{"formula": "B₂NP", "sg": "No. 115", "case": "(110) plane strained biaxially by +1.5%", "xc": "PBEsol", "energy relative to the unstrained cell [meV/atom]": 6.271, "mean in-plane stress, positive in tension [GPa]": 7.783}
{"formula": "ZrIn2Al", "sg": "I4/mmm", "xc": "HSE06", "calculated band gap [eV]": 0.00}
{"formula": "3R-InSe", "xc": "r2SCAN+D3(BJ)", "lattice constant a [Å]": 4.023, "lattice constant c [Å]": 25.32, "density [g/cm³]": 5.441, "mean distance to the nearest neighbour [Å]": 2.645, "shortest distance from In to its first shell of neighbours [Å]": 2.644, "longest distance from In to its first shell of neighbours [Å]": 2.787, "measured": "a = 4 Å (rhombohedral, X-ray diffraction), density = 5.59 g/cm³ (rhombohedral)"}
{"formula": "Zn₆S₂TeSe₃", "sg": "No. 1", "xc": "PBEsol", "electron effective mass [electron masses]": 0.11}
{"formula": "ordered CsSnBr₁.₂₅Cl₁.₇₅", "sg": "No. 6", "xc": "Hartree-Fock", "remark": "doubtful: the cell and its end members may not have kept one structure", "energy of mixing from CsSnBr3 and CsSnCl3 in the Pnma structure [meV/atom]": 1.696}
{"formula": "TiRhAg₂", "sg": "No. 139", "case": "under 1.5 GPa pressure", "xc": "PBEsol", "remark": "without LO-TO splitting", "highest zone-center phonon [cm⁻¹]": 237}
{"formula": "Tl2PtBr5F", "sg": "I4mm", "xc": "r2SCAN", "electron effective mass [electron masses]": 0.58}
{"formula": "Mo₃Cr", "sg": "No. 71", "case": "(001) plane strained biaxially by -1%", "xc": "r2SCAN+rVV10", "density of states within about 0.2 eV of the Fermi level [states/eV per atom]": 0.605, "mean Fermi velocity [10⁵ m/s]": 6.413}
{"formula": "Sn₂Ge₄SiC", "sg": "No. 42", "case": "uniaxial ε_[001] = +2.4%, ε⊥ = 0", "xc": "PBEsol", "density of states within about 0.2 eV of the Fermi level [states/eV per atom]": 0.065, "energy relative to the unstrained cell [meV/atom]": 4.599, "uniaxial stress, positive in tension [GPa]": 2.772}
{"formula": "Al₃NPAs", "sg": "No. 156", "xc": "MACE-MPA-0 (machine-learned potential)", "remark": "without LO-TO splitting", "highest zone-center phonon [cm⁻¹]": 656}
{"formula": "Au₂CaSiTe₄", "sg": "No. 121", "xc": "LDA+U", "remark": "doubtful: the gap is so narrow that the bands may be inverted", "electron effective mass [electron masses]": 0.06}
{"formula": "Ba₄N₂HBr", "sg": "No. 166", "case": "(0001) plane strained biaxially by +1.5%", "xc": "r2SCAN", "lowest optical phonon at the zone centre (negative if imaginary) [cm⁻¹]": 24.89, "mean electronic relative permittivity": 5.386, "long-wavelength refractive index (mean over directions)": 2.321}
{"formula": "LaSeO₃F", "sg": "No. 2", "xc": "SevenNet-0 (machine-learned potential)", "formation energy [eV per atom]": -2.44}
{"formula": "ScAlO3", "sg": "P21/m", "case": "+3% biaxial strain in the (100) plane", "xc": "r2SCAN+D3(BJ)-ATM", "volume [Å³ per atom]": 12.1, "measured": "unstrained ScAlO3 (Pnma): volume = 9.30 Å³/atom (293 K, diffraction)"}
{"formula": "ordered AlP₀.₆As₀.₄", "sg": "No. 44", "xc": "HSE06", "volume [Å³ per atom]": 21.4}
{"formula": "AcScSO₆", "sg": "No. 149", "xc": "r2SCAN", "electron effective mass [electron masses]": 0.56}
{"formula": "C40 CrSi₂", "xc": "PBEsol", "remark": "without LO-TO splitting", "highest zone-center phonon [cm⁻¹]": 483, "measured": "highest zone-centre phonon = 456 cm⁻¹ (single crystal, 295 K, circularly polarised Raman)"}
{"formula": "HfAlC₂", "sg": "No. 123", "xc": "HSE06", "formation energy [eV per atom]": -0.04}
{"formula": "ZnZrO3", "sg": "Pnma", "xc": "LDA", "electron effective mass [electron masses]": 0.42}
{"formula": "ordered Mg₀.₂Hg₀.₈S₀.₈Se₀.₂", "sg": "No. 160", "case": "(0001) plane strained biaxially by -1.6%", "xc": "vdW-DF-cx", "calculated band gap [eV]": 0.00}
{"formula": "ordered RbAuSe₀.₅S₀.₅", "sg": "No. 38", "xc": "PET-OMat-S (machine-learned potential)", "highest zone-centre vibration of the computed cell [cm⁻¹]": 331.7}
{"formula": "Be₂Al₂Si₂P₅N", "sg": "No. 1", "case": "uniaxial strain ∥ [100]: -1.2%", "xc": "HSE06", "calculated band gap [eV]": 1.60}
{"formula": "HfTaN", "sg": "P3m1", "xc": "PET-OMat-S (machine-learned potential)", "elastic constant C44 [GPa]": 105.5, "Poisson's ratio (Hill average)": 0.280, "longitudinal speed of sound in a polycrystal [km/s]": 4.982, "transverse speed of sound in a polycrystal [km/s]": 2.753, "elastic Debye temperature [K]": 375.0}
{"formula": "ordered VS₁.₅Te₀.₅", "sg": "No. 156", "xc": "rVV10", "elastic constant C13 [GPa]": 17.36, "elastic constant C33 [GPa]": 50.55, "elastic constant C44 [GPa]": 7.27, "largest spin moment on one atom [μB]": 1.078, "Poisson's ratio (Hill average)": 0.298}